Calculated properties

| crystal | space group | case | theory | result | measured |
|---|---|---|---|---|---|
| Y3Ge5 | Fdd2 | - | r2SCAN meta-GGA | net moment 0.00 μB per atom | - |
| In3AlN4 | Pmn21 | (010) surface, against: water | r2SCAN meta-GGA | semilocal ionisation energy 5.44 eV; semilocal electron affinity 4.47 eV | - |
| trigonal Cs$_4$Fe$_2$O$_3$S$_2$ | P$\bar{3}$m1 | - | r²SCAN+rVV10 | volume 26.5 Å³ per atom | - |
| tetragonal TlBiO$_2$ | P4mm | - | HSE06+D3 | calculated least direct gap 2.42 eV; density 9.85 g/cm³; energy above competing phases 29 meV/atom | - |
| Li2NiAlO4 | C2/c | - | r²SCAN+U | calculated band gap 0.64 eV | - |
| tetragonal Rh$_3$As$_2$ | P$\bar{4}$m2 | - | DFT (PBE) | calculated band gap 0.00 eV | - |
| tetragonal TiMnFe$_4$Si$_2$ | P4/mmm | - | DFT (PBE) | largest atomic moment 2.44 μB; magnetisation 0.39 T; size of the spin polarisation at Fermi level 100 %; lead of parallel spins over the best other order 31 meV per magnetic atom | - |
| cubic HoN | Fm$\bar{3}$m | - | r2SCAN meta-GGA | energy of formation -2.02 eV per atom | formation enthalpy = -356 kJ/mol, or -1.84 eV/atom (rock salt) |
| hexagonal HfNiBe | P$\bar{6}$2m | - | r2SCAN meta-GGA | volume 13.1 Å³ per atom | - |
| orthorhombic ZnGaAsTe | Pmn2$_1$ | - | r²SCAN+rVV10 | energy above competing phases 52 meV/atom; cohesive energy 3.01 eV/atom | - |
| monoclinic UB$_2$O$_6$ | C2/c | - | r2SCAN meta-GGA | density 5.03 g/cm³; energy above competing phases -25 meV/atom; cohesive energy 6.75 eV/atom | density = 5.1 g/cm³ (calculated from X-ray cell, X-ray diffraction) |
| monoclinic Fe$_8$ZnC | C2/m | - | r2SCAN meta-GGA | density 7.68 g/cm³; energy above competing phases 85 meV/atom; cohesive energy 4.56 eV/atom; states at Fermi level 0.48 per eV per atom | - |
| tetragonal Ta$_5$Ir$_4$Pd | P4/mmm | - | r2SCAN meta-GGA | density 18.64 g/cm³; cohesive energy 7.82 eV/atom; states at Fermi level 0.64 per eV per atom | - |
| IrSeBr | C2/m | - | r²SCAN+rVV10 | energy of formation -0.34 eV per atom | - |
| hexagonal Hf$_2$FeP$_2$ | P6$_3$/mmc | - | r2SCAN meta-GGA | net moment 0.00 μB per atom | - |
| tetragonal Ni$_7$O$_8$ | P4/mmm | - | r²SCAN+U | volume 9.4 Å³ per atom | - |
| U5Ir3C | P63/mcm | - | r2SCAN meta-GGA | density 16.15 g/cm³; cohesive energy 6.69 eV/atom; states at Fermi level 1.55 per eV per atom | - |
| orthorhombic B$_4$O$_5$F$_2$ | Pna2$_1$ | - | DD-r²SCANH | calculated band gap 13.18 eV | - |
| orthorhombic NiSO$_4$ | Cmcm | - | r²SCAN+rVV10 | energy of formation -1.46 eV per atom | formation enthalpy = -872.9 kJ/mol, or -1.508 eV/atom (298.15 K) |
| Ta5O7 | I-4m2 | - | r2SCAN meta-GGA | centre of the filled O p states -6.67 eV | - |
| L21 ScPt$_2$In | - | - | DFT (PBE) | energy above competing phases -3 meV/atom | - |
| orthorhombic Pb$_3$ZrF$_{10}$ | Pnma | - | PBE0 | net moment 0.00 μB per atom | - |
| rhombohedral PbGeF$_6$ | R$\bar{3}$m | - | r2SCAN meta-GGA | volume 12.8 Å³ per atom | - |
| triclinic CrVO$_3$F | P1 | - | r²SCAN+U | volume 10.3 Å³ per atom | - |
| monoclinic Sb$_2$C$_6$AsF$_9$ | Pm | - | r²SCAN+rVV10 | density 3.73 g/cm³; energy above competing phases 33 meV/atom; cohesive energy 5.09 eV/atom | - |
| NaAg(NO2)2 | Cm | - | r2SCAN meta-GGA | energy of formation -0.54 eV per atom | - |
| cubic Pa$_3$Pt$_3$Bi$_4$ | I$\bar{4}$3d | - | r2SCAN meta-GGA | density 14.10 g/cm³; energy above competing phases -23 meV/atom; cohesive energy 5.22 eV/atom | - |
| monoclinic Ba$_7$Ir$_6$O$_{19}$ | C2/m | - | r2SCAN meta-GGA | energy of formation -1.90 eV per atom | - |
| monoclinic Tl$_2$Hg$_3$S$_4$ | C2 | - | optB88-vdW | volume 27.1 Å³ per atom | Tl2Hg3S4 (C2/c): volume = 25.07 Å³/atom (293 K, diffraction) |
| Yb5Pb3 | P63/mcm | - | r2SCAN meta-GGA | net moment 0.16 μB per atom | - |
| cubic NaIn$_2$ | F$\bar{4}$3m | - | r2SCAN meta-GGA | calculated band gap 0.00 eV | - |
| Ni2MnGe | I4/mmm | - | r2SCAN meta-GGA | largest atomic moment 3.66 μB; magnetisation 1.17 T; size of the spin polarisation at Fermi level 6 %; lead of parallel spins over the best other order 37 meV per magnetic atom | - |